When a neutral N vacancy (site 2 of 8) in Si5GeN8 in Pm (28-atom cell) is calculated with HSE06, the calculated largest gap near EF is 1.861 eV, the calculated energy gap between occupied and unoccupied states is 1.684 eV, the net spin magnetic moment per cell is 1 μB and the maximum local spin moment is 0.227 μB. We ran PBEsol on the (010) surface of MgZnO2 in C2/m (6.0 Å film) and found that its ionisation energy is 4.93 eV. We ran HSE06@PBE on Al2Cl3F3 in Fmmm and found that its calculated band gap is 3.78 eV. We ran PBEsol on MnIr3Si4 in R3, No. 146 and found that its magnetic moment per atom is 0.24 μB per atom. When the LaNiSi(110) surface in I4_1md, No. 109 (7.3 Å film) is calculated with PET-OMat-S (machine-learned potential), the surface energy σ is 1.06 J/m^2. When the NbSiAs(100) surface in P4/nmm, No. 129 (3.5 Å film) is calculated with PBEsol, the surface energy σ is 2.03 J/m^2. When a neutral Ni monovacancy (V_Ni) in NiAl7 in P-1, No. 2 (32-atom cell) is calculated with PBE, the D(E) averaged from about 0.4 eV below to about 0.4 eV above EF is 0.400 states/eV per atom. When the cubic SrF2(111) surface (6.8 Å film) is calculated with PBE, the ionisation energy is 7.64 eV. Measurements on SrF2 (Fm-3m) find an ionisation energy of 10.96 eV (printed as work function, counted from valence band top). We ran PBEsol on the (001) surface of TiO2 in Pnma (13.5 Å film) and found that its ionisation energy is 6.65 eV. Experiment gives TiO2 (P42/mnm) an ionisation energy of 7.36 eV (single crystal, (001) face, photoelectron spectroscopy). When GeSe2 in Ibam, No. 72 is calculated with PBE+D3(BJ), the heat of formation is -0.18 eV per atom. As measured, GeSe2 (phase not stated) has a formation enthalpy of -93.2 kJ/mol (298.15 K). We ran PBEsol on the Ge3C(11-20) surface in P3m1, No. 156 (3.6 Å film) and found that its average distance from each atom to its closest neighbor is 2.011 Å, its distance between the top and bottom atomic planes of the slab is 2.966 Å and its shortest interatomic distance d_min is 1.865 Å. We ran r2SCAN on the MoCo(101) surface in P4/mmm, No. 123 (4.3 Å film) and found that its calculated band gap is 0.00 eV. We ran rev-vdW-DF2 on a two-dimensional crystal of In2ClBr in Amm2, No. 38 (3 layers) and found that its average distance from each atom to its closest neighbor is 2.944 Å, its thickness between the outermost atoms is 15.76 Å and its average interlayer spacing is 6.136 Å. We ran PBE on a (100)-oriented film of PtGe2 (about 12 Å thick, with Al for the outermost Ge) and found that its workfunction is 4.29 eV. We ran PBE on the ScInN2(010) surface in C2/m, No. 12 (8.2 Å film) and found that its surface energy σ is 2.02 J/m^2. When the vacancy-ordered double perovskite Cs2PtBr6(110) surface in Fm-3m, No. 225 (15.6 Å film) is calculated with r2SCAN, the calculated Eg^dir is 1.564 eV. Experimentally, bulk Cs2PtBr6 (Fm-3m) has an optical gap of 1.88 eV (powder). When the YSeH(11-20) surface in P-6m2, No. 187 (7.6 Å film) is calculated with PW91, the calculated Eg^dir is 1.768 eV. When CdZn2Se3 in P3m1 is calculated with PBE+D3(BJ) (remark: doubtful: it includes the strain energy of another functional's geometry), the heat of formation is -0.62 eV per atom. We ran PBEsol on GeFe2O4 in I4_1/amd, No. 141 and found that its D(E) averaged from about 0.4 eV below to about 0.4 eV above EF is 0.459 states/eV per atom, its spin polarization ratio near the Fermi energy is -98.84 % and its maximum local spin moment is 3.560 μB. In the lab, GeFe2O4 (Fd-3m) shows an ordered moment of 3 μB (for Fe, give or take 0.1, in a non-coplanar order with six propagation vectors, by neutron diffraction, on a single crystal). When a neutral Ge-on-Pt antisite (Ge_Pt) (next to 2 Ge and 4 Si) in Pt2GeSi in Pmma, No. 51 (32-atom cell) is calculated with PBEsol, the D(E) averaged from about 0.4 eV below to about 0.4 eV above EF is 0.312 states/eV per atom. We ran r2SCAN on the Zr2Al(101) surface in I4/mcm, No. 140 (8.5 Å film) and found that its surface energy σ is 1.77 J/m^2. When ZrTiGeSi3 in C2, No. 5 is calculated with PBEsol, the D(E) averaged from about 0.2 eV below to about 0.2 eV above EF is 0.356 states/eV per atom. When PdNiSi2 in P2_1/m, No. 11 is calculated with PET-OMat-S (machine-learned potential) (remark: without LO-TO splitting), the highest Γ-point phonon frequency is 374 1/cm. We ran PET-OMat-S (machine-learned potential) on Zn6TeS2Se3 in C2, No. 5 and found that its heat of formation is -0.69 eV per atom. We ran PBE+D3(BJ) on Td-WSe2 in Pmn21 and found that its heat of formation is -0.46 eV per atom. As measured, WSe2 (P63/mmc) has a formation enthalpy of -185.3 kJ/mol (298 K). When TaNb4N5 in P-6m2, No. 187 is calculated with PET-OMAD-S (machine-learned potential), the elastic stiffness constant C44 is 183.2 GPa. We ran LDA on the (11-20) surface of TaPbS2 in P63/mmc (6.6 Å film) and found that its average distance from each atom to its closest neighbor is 2.485 Å, its distance between the top and bottom atomic planes of the slab is 4.960 Å and its shortest interatomic distance d_min is 2.327 Å. We ran PBEsol on the beta1-NiZn(110) surface in P4/mmm, No. 123 (9.4 Å film) (remark: doubtful) and found that its D(E) averaged from about 0.2 eV below to about 0.2 eV above EF is 0.444 states/eV per atom. When KNa2SbS4 in I-42m is calculated with r²SCAN+D3(BJ) (remark: doubtful: it includes the strain energy of another functional's geometry), the excess enthalpy over a mechanical mixture of I-43m Na3SbS4 and I-43m K3SbS4 is -5.747 meV per atom. When ScTaMnCo in P4mm is calculated with PBEsol, the Debye temperature from elastic wave velocities is 381.2 K. We ran LDA on WMo2Si6 in C222 (remark: doubtful: it includes the strain energy of another functional's geometry) and found that its heat of formation is -0.50 eV per atom. When the hcp Ag(0001) surface (9.6 Å film) is calculated with AM05, the D(E) averaged from about 0.2 eV below to about 0.2 eV above EF is 0.364 states/eV per atom.